First-principles data

With WC, we obtain for TiZr2C2 (space group Immm, No. 71) a DOS within ~0.2 eV of E_F of 0.522 states/eV per atom.
Calculations on Ir2C (space group Pnnm, No. 58) with r2SCAN meta-GGA yield a DOS within ~0.2 eV of E_F of 0.478 states/eV per atom.
With DFT (PBEsol), we obtain for KReF6 (space group Fm-3m) (+1% uniaxial strain along [110]) (remark: doubtful: the average over energy may be far from the value at the Fermi level itself, and can even change the other way) a DOS within ~0.2 eV of E_F of 1.018 states/eV per atom.
With HSE06 hybrid DFT, we obtain for Pt2ZrS3Te3 (space group P3m1, No. 156) a DOS within ~0.2 eV of E_F of 0.159 states/eV per atom.
Calculations on A15 V3Pd (strained +1.12% in shear between [001] and [110]) with DFT (PBEsol) yield a DOS within ~0.2 eV of E_F of 1.606 states/eV per atom, a total energy per atom referenced to zero strain of 0.333 meV per atom and a shearing stress of 0.742 GPa.
With DFT (PBEsol), we obtain for Sr2Pt4AgSb3 (space group P-4m2, No. 115) (uniaxial [001] strain of -4.5%, laterally clamped) (remark: doubtful) a DOS within ~0.2 eV of E_F of 0.365 states/eV per atom.
With DFT (PBEsol), we obtain for B4N2PAs (space group Cm) (on the lattice of B4N2PSb) a DOS within ~0.2 eV of E_F of 0.227 states/eV per atom.
With r2SCAN meta-GGA, we obtain for NbCoCu4 (space group F-43m) a DOS within ~0.2 eV of E_F of 0.349 states/eV per atom.
Calculations on Ag2Ge3 (space group P63/mmc, No. 194) with DFT (PBEsol) yield a DOS within ~0.2 eV of E_F of 0.441 states/eV per atom.
Calculations on α-NiS (space group P63/mmc, No. 194) (ε_biax = -2.25% in the (0001) plane) with DFT (PBEsol) yield a DOS within ~0.2 eV of E_F of 0.613 states/eV per atom, a total energy per atom referenced to zero strain of 10.22 meV per atom and a mean in-plane stress (negative in compression) of -5.571 GPa.
Calculations on ordered SrAuAs0.5Sb0.5 (space group P3m1, No. 156) (same cell size and shape as Ca2Au2AsSb) with TM yield a DOS within ~0.2 eV of E_F of 0.047 states/eV per atom.
With rev-vdW-DF2, we obtain for Cu2As2O2SSe (space group P4mm, No. 99) a DOS within ~0.2 eV of E_F of 0.147 states/eV per atom.
Calculations on VGe2 (space group P6222) with DFT (PBEsol) yield a DOS within ~0.2 eV of E_F of 0.638 states/eV per atom, a G_H of 114.0 GPa, a Hill Young's modulus E_H of 273.0 GPa, a c11 of 286.5 GPa, a c12 of 65.55 GPa and a c13 of 71.47 GPa.
With DFT (PBEsol), we obtain for HfPd7 (space group Fm-3m) (at 6 GPa) a DOS within ~0.2 eV of E_F of 0.874 states/eV per atom.
With DFT (PBEsol), we obtain for PtCo2Pd (space group P3m1, No. 156) a DOS within ~0.2 eV of E_F of 0.869 states/eV per atom, an avg. Fermi velocity v_F of 3.834 10⁵ m/s, a spin polarization around the Fermi energy of -53.55 %, a highest spin magnetic moment among all atomic sites of 1.820 μ_B, an orbital magnetic moment of the most magnetic element of 0.094 μ_B and a G_H of 95.92 GPa.
Calculations on Ni2AuCuSn4 (space group P-3m1) with AM05 yield a DOS within ~0.2 eV of E_F of 0.415 states/eV per atom.
Calculations on RuPt4Ni3 (space group I4/mmm, No. 139) with AM05 yield a DOS within ~0.2 eV of E_F of 1.671 states/eV per atom, a spin polarization around the Fermi energy of -34.08 % and a highest spin magnetic moment among all atomic sites of 0.579 μ_B.
With MS-PBEl, we obtain for TaCu3 (space group Fm-3m, No. 225) a DOS within ~0.2 eV of E_F of 0.365 states/eV per atom and an avg. Fermi velocity v_F of 4.696 10⁵ m/s.
Calculations on PdTl6 (space group P4/mmm, No. 123) (same cell size and shape as PdIn6) with TPSS yield a DOS within ~0.2 eV of E_F of 0.509 states/eV per atom.
Calculations on HfTi5C4 (space group P3m1) with HSE06 hybrid DFT yield a DOS within ~0.2 eV of E_F of 0.214 states/eV per atom.
With DFT (PBEsol), we obtain for Lu4ZrAg5 (space group P4/mmm, No. 123) (strained +1.8% in shear between [001] and [110]) a DOS within ~0.2 eV of E_F of 0.776 states/eV per atom, a total energy per atom referenced to zero strain of 0.907 meV per atom and a shearing stress of 0.792 GPa.
Calculations on WB (space group I41/amd, No. 141) (same cell size and shape as MnB) with AM05 yield a DOS within ~0.2 eV of E_F of 0.230 states/eV per atom.
With r2SCAN+rVV10, we obtain for PtNb2S6 (space group C2/m, No. 12) (2 GPa) a DOS within ~0.2 eV of E_F of 0.150 states/eV per atom.
Calculations on SnS (space group Imm2, No. 44) with DFT-LDA yield a DOS within ~0.2 eV of E_F of 0.052 states/eV per atom.
Calculations on TlInSe (space group C2/m, No. 12) (ε_biax = +1.5% in the (001) plane) with TM yield a DOS within ~0.2 eV of E_F of 0.200 states/eV per atom.
As measured, Pd (Fm-3m) has a shear modulus of 43 GPa (polycrystal, coarse-grained, fully dense), a Young's modulus of 112 GPa (fcc, 298 K), a C11 of 227.1 GPa (single crystal, 300 K) and a C12 of 176 GPa (single crystal, 300 K). Calculations on fcc Pd with DFT (PBEsol) yield a DOS within ~0.2 eV of E_F of 2.199 states/eV per atom, an avg. Fermi velocity v_F of 3.002 10⁵ m/s, a G_H of 54.04 GPa, a Hill Young's modulus E_H of 149.1 GPa, a c11 of 247.2 GPa and a c12 of 184.2 GPa.
With revTPSS, we obtain for La3SnN2 (space group I4/mmm) a DOS within ~0.2 eV of E_F of 0.573 states/eV per atom.
With DFT-LDA, we obtain for Sc3RuIr2Ga3 (space group P-62m, No. 189) (same cell size and shape as Sc3RuCo2Ga3) (remark: doubtful) a DOS within ~0.2 eV of E_F of 0.762 states/eV per atom.
Calculations on V2CSn (space group Ama2) with WC yield a DOS within ~0.2 eV of E_F of 0.903 states/eV per atom.
Calculations on W2Ru5Ni (space group Amm2, No. 38) (ε_biax = +2% in the (001) plane) with r2SCAN+SOC (remark: doubtful: the average over energy may be far from the value at the Fermi level itself, and can even change the other way) yield a DOS within ~0.2 eV of E_F of 0.700 states/eV per atom.
Calculations on NiRh2Cu5 (space group Pmmm) with r2SCAN meta-GGA yield a DOS within ~0.2 eV of E_F of 1.030 states/eV per atom.
Calculations on SnBiO4 (space group I-4m2, No. 119) with r2SCAN meta-GGA yield a DOS within ~0.2 eV of E_F of 0.259 states/eV per atom.